Computed values

* In3Li5O4 (Pm), at 4 GPa: DFT-PBE mean density of states in a window of roughly ±0.4 eV centred on EF 0.090 states/eV per atom
* tetragonal Mn3CuF8 (manganese copper fluoride) (#111): DFT-PBEsol maximum local spin moment 4.366 Bohr magnetons
* trigonal Mo2Se3Te (#156), (0001) in-plane biaxial strain of +1.6%, no out-of-plane cell relaxation: PBEsol0 theoretical electronic band gap 1.6 eV; vs experiment: Mo2Se3Te (alloy, P63/mmc): optical gap = 1.42 eV (1 layer, photoluminescence peak)
* WCrP2I2 (P-6m2): r2SCAN+rVV10 mean density of states in a window of roughly ±0.2 eV centred on EF 0.636 states/eV per atom
* rammelsbergite (NiAs2) (Pnnm), +1.6% biaxial strain in the (001) plane: DFT-r2SCAN cell length a 4.824 angstrom, lattice constant b 5.862 angstrom, cell length c 3.503 angstrom, crystallographic density Dx 6.991 g/cc, mean nearest-neighbor separation 2.376 angstrom, minimum first-shell distance around As 2.376 angstrom; vs experiment: NiAs2 (oP6, Pnnm): a = 4.79 Å (on the paper's own axes); unstrained NiAs2 (rammelsbergite, Pnnm): density = 7.1 g/cm³ (specific gravity of natural mineral, ±0.1)
* BaSrZr2O6 (Pmm2), -0.75% biaxial strain in the (001) plane: DFT-PBE energy difference ΔE with respect to the unstrained lattice 1.584 meV per atom, mean in-plane stress σ∥ (positive = tensile) -2.288 GPa
* orthorhombic perovskite scandium aluminate: mBJ theoretical electronic band gap 5.8 eV
* tetragonal intermetallic WNi2 (#139): DFT-PBE crystallographic density Dx 13.32 g/cc, mean nearest-neighbor separation 2.530 angstrom, cell length a 3.096 angstrom, cell length c 7.838 angstrom, mean distance between the tungsten site and the 10 closest atoms 2.570 angstrom
* alpha-mercury sulfide: DFT (LDA) bulk modulus B 39 GPa; vs experiment: bulk modulus = 19.4 GPa (cinnabar, diamond-anvil powder XRD)
* NaCl-type calcium selenide, +1.2% uniaxial deformation along [111]: DFT-PBEsol cell length a 5.886 angstrom, crystallographic density Dx 3.877 g/cc, mean nearest-neighbor separation 2.943 angstrom, minimum first-shell distance around Ca 2.943 angstrom, longest Ca–X distance (X = first-shell neighbor) 2.943 angstrom, average transverse strain -0.326 %; vs experiment: unstrained CaSe (B1, Fm-3m): density = 3.77 g/cm³; unstrained CaSe (rocksalt, Fm-3m): a = 5.91 Å
* SrBi2 (Cmcm): BLYP (remark: doubtful) mean density of states in a window of roughly ±0.2 eV centred on EF 0.424 states/eV per atom
* tetragonal intermetallic NiAgCu2 (#123): rSCAN (remark: doubtful) mean density of states in a window of roughly ±0.2 eV centred on EF 0.491 states/eV per atom, average electron speed at the Fermi level 5.190 10⁵ m/s
* B2 TiRu, +2% uniaxial deformation along [001]: DFT (LDA) mean density of states in a window of roughly ±0.2 eV centred on EF 0.273 states/eV per atom, average electron speed at the Fermi level 6.665 10⁵ m/s, energy difference ΔE with respect to the unstrained lattice 5.981 meV per atom, uniaxial stress (+ tensile, − compressive) 7.076 GPa
* MgCuPCl (Pmm2): DFT-PBE cell length a 3.503 angstrom, lattice constant b 4.264 angstrom, cell length c 6.121 angstrom, crystallographic density Dx 2.802 g/cc, mean nearest-neighbor separation 2.330 angstrom, minimum first-shell distance around Mg 2.447 angstrom
* NaZnP (P4/nmm): PET-OMAD-S (machine-learned potential) lowest zone-center optical phonon frequency (negative if imaginary) 113.1 1/cm
* orthorhombic tantalum pentoxide (#55), under biaxial strain of -1% in the (001) plane: DFT-PBEsol static dielectric constant ε0 13; vs experiment: unstrained Ta2O5 (phase not stated): static permittivity = 27 (293 K)
* WC-type molybdenum monocarbide, at 6 gigapascals: DFT-PBE mean density of states in a window of roughly ±0.2 eV centred on EF 0.212 states/eV per atom, average electron speed at the Fermi level 5.604 10⁵ m/s, ħω_p (directional average) 4.235 eV, bare in-plane plasma frequency ωp,ab 4.391 eV, c-axis unscreened plasma energy 3.903 eV, direction-averaged ρλ 16.34 10⁻¹⁶ Ω m²
* rhombohedral K3SI (#146): HSE06@PBE theoretical minimum direct band gap 2.727 eV
* trigonal InGaPAs (#156), -1% uniaxial deformation along [0001]: DFT-PBEsol cell length a 4.072 angstrom, cell length c 19.95 angstrom, crystallographic density Dx 5.049 g/cc, mean nearest-neighbor separation 2.447 angstrom, minimum first-shell distance around In 2.512 angstrom, longest In–X distance (X = first-shell neighbor) 2.621 angstrom
* cubic cadmium peroxide (#205): HSE06@PBE theoretical electronic band gap 3.1 eV
* hexagonal InGaTe3 (indium gallium telluride) (#194): DFT-r2SCAN atomic volume 32 Å^3/atom
* tetragonal Hf2ZrSnS8 (hafnium zirconium tin sulfide) (#111), at 5 gigapascals: GLLB-SC me* 0.40 mₑ
* trigonal InAl2P2As (#156): PET-OMat-S (machine-learned potential) elastic stiffness c44 33.26 GPa, ν (Hill average) 0.268, hardness (Vickers, empirical estimate) 5.678 GPa, longitudinal wave velocity of the polycrystalline aggregate 5.738 km s⁻¹, polycrystalline transverse sound velocity 3.232 km s⁻¹, elastic Debye temperature θD 373.8 K
* γ-titanium aluminide (#123), under biaxial strain of -1.2% in the (100) plane: DFT (LDA) (remark: without LO-TO splitting) top zone-centre optical mode 330 1/cm